Computed values

compound  symmetry  case  theory  remark  result  experimental value
cubic GaFe3P  Pm-3m  -  DFT-r2SCAN  -  magnetic moment 1.23 μB per atom  -
Mg3CdZn2Te6  P3m1  -  DFT-r2SCAN  -  hole mass (harmonic mean over directions) 0.404 m_e  -
Sb2Te3  R-3m  -  DFT (LDA)  -  shear modulus (Hill average) 26.48 GPa; Young's modulus (Hill average) 65.82 GPa; elastic constant C11 85.34 GPa; elastic constant C12 22.32 GPa; elastic constant C13 29.79 GPa; elastic constant C33 54.94 GPa  shear modulus 18 GPa (polycrystal, 300 K, resonant ultrasound), Young's modulus 45 GPa (polycrystal, 300 K, resonant ultrasound)
tetragonal ordered SnS0.5Se0.5  P4/nmm  -  DFT (LDA)  -  formation energy -0.43 eV per atom  -
Bi-I  -  -  PET-OMAD-S (machine-learned potential)  -  volume 34.4 Å³ per atom  volume 35.38 Å³/atom (diffraction)
monoclinic Cu2Ni3Co2  Cm  -  DFT-PBEsol  -  density of states within about 0.2 eV of the Fermi level 1.110 states/eV per atom; spin polarisation near the Fermi level -68.08 %; largest spin moment on one atom 1.664 μB  -
tetragonal CoNiLaGe2  I-4m2  -  DFT-PBEsol  -  formation energy -0.67 eV per atom  -
hexagonal VC  P-6m2  -2% (0001) biaxial strain  DFT-r2SCAN  without LO-TO splitting  highest zone-center phonon 518 cm⁻¹  -
orthorhombic ordered Sn0.25Ge0.25Si0.5O2  Imm2  +1.2% (100) biaxial strain  DFT-PBEsol  -  lattice constant a 6.150 Å; lattice constant b 6.397 Å; lattice constant c 5.830 Å; density 5.438 g/cm³; mean distance to the nearest neighbour 1.822 Å; shortest distance from Ge to its first shell of neighbours 1.883 Å  -
Al2AsSb  R3m  -  PBEsol+D3(BJ)  without LO-TO splitting  highest zone-center phonon 372 cm⁻¹  -
orthorhombic Ta2O5  Cmmm  -  CHGNet 0.3.0 (machine-learned potential)  doubtful  energy relative to the Pmm2 structure -42.85 meV/atom  -
MgCd3Hg3Te7  R3m  +2% biaxial strain in the (0001) plane, other dimensions held  PET-OMat-S (machine-learned potential)  -  energy relative to the unstrained cell 6.980 meV/atom; mean in-plane stress, positive in tension 1.484 GPa  -